Computed values

At the r²SCAN+SOC level, Ga4Nb3Ti (space group Pmm2) shows a computed band gap of 0.00 eV.
At the DD-r²SCANH level, CuPbSeF (space group P4/nmm) shows a computed band gap of 1.69 eV.
At the LDA level, Y4Al5Zn (space group Amm2) shows a computed band gap of 0.00 eV.
According to HSE06, SnSi2 (space group Pmna) (+2% uniaxial strain along [010]) has a computed band gap of 0.00 eV.
According to HSE06, KS2Yb (space group P63/mmc) (remark: doubtful: two programs disagree under PBEsol; 4f levels left out) has a computed band gap of 3.39 eV.
At the HSE06 level, HLaS (space group P-6m2) (under 9 GPa pressure) shows a computed band gap of 2.80 eV.
At the LDA level, AgAlSiTe4 (space group I-4) shows a computed band gap of 1.23 eV.
At the HSE06 level, RuPtCu2Al2 (space group Fmm2) shows a computed band gap of 0.00 eV.
Experiment gives unstrained TiH2 (Fm-3m) a band gap of 0 eV (metallic, no gap). According to PBEsol, δ-TiH2 (space group Fm-3m) (-1% uniaxial strain along [110]) has a computed band gap of 0.00 eV.
At the PBEsol level, As4Ga2Sr3 (space group C2/c) shows a computed band gap of 0.66 eV.
At the HSE06 level, Ag3Ba2In3SrY3 (space group Imm2) shows a computed band gap of 0.00 eV.
According to r²SCAN-L, Ag2CeN2 (space group P-3m1) (-2.4% biaxial strain in the (0001) plane) has a computed band gap of 0.00 eV.
According to HSE06, PSeSiTeY4 (space group Imma) (C2/m configuration, 100% heteroatomic pairs) has a computed band gap of 0.00 eV.
At the LDA level, HgSb2 (space group P-3m1) shows a computed band gap of 0.00 eV.
At the LAK level, ClO4Sb2Sc (space group P4/mmm) (cell parameters taken from LuSb2O4Cl) shows a computed band gap of 1.63 eV.
At the HSE06 level, AsBa4BrTe2 (space group I4/mmm) shows a computed band gap of 1.45 eV.
According to M06-SX, SrCaY4O8 (space group Amm2) has a computed band gap of 5.16 eV.
At the HSE12s level, AgSi2Sb2As (space group Cc) shows a computed band gap of 0.00 eV.
According to HSE06, C2FeSc (space group Amm2) (+0.8% biaxial strain parallel to (001)) has a computed band gap of 0.00 eV.
At the r2SCAN level, SeSnTe (space group C2/m) shows a computed band gap of 0.00 eV.
At the PBEsol level, Co3Fe4Mn (space group I4/mmm) shows a computed band gap of 0.00 eV.
At the LDA level, TiCrAlC (space group P-3m1) shows a computed band gap of 0.00 eV.
According to HSE06, FeO6Sc2Sr (space group R-3) has a computed band gap of 3.02 eV.
At the vdW-DF-cx level, L12 Pt3Sn (-1% uniaxial strain parallel to [111]) shows a computed band gap of 0.00 eV.
In experiments on GaAs0.5Sb0.5 (alloy, F-43m), the band gap is 0.81 eV. At the M11 level, AsGa2Sb (space group Ima2) (remark: doubtful: a label or description may not fit the structure that was computed) shows a computed band gap of 4.34 eV.
According to revTPSS, Nb2CrAg (space group P4/mmm) (remark: doubtful: it relaxed to a cell whose proportions differ from the given one's by over 8%) has a computed band gap of 0.00 eV.
According to HSE06, BrI2Na3 (space group Cc) has a computed band gap of 4.76 eV.
At the HSE12+SOC level, La8P4SSe2 (space group C2/m) (-2.4% uniaxial strain parallel to [010]) shows a computed band gap of 0.00 eV.
According to HSE06+D3, carbon dioxide (CO2) (space group P42/mnm) (under 2 GPa pressure) has a computed band gap of 8.42 eV.
At the r²SCAN+rVV10 level, Fe5Mn4Zr (space group P4/mmm) (under 6 GPa pressure) shows a computed band gap of 0.00 eV.
At the PBEsol level, Ni2Pd4Cu3In3 (space group P3m1) (at 9 GPa) shows a computed band gap of 0.00 eV.
At the r2SCAN level, S3SnSr2 (space group Immm) shows a computed band gap of 1.75 eV.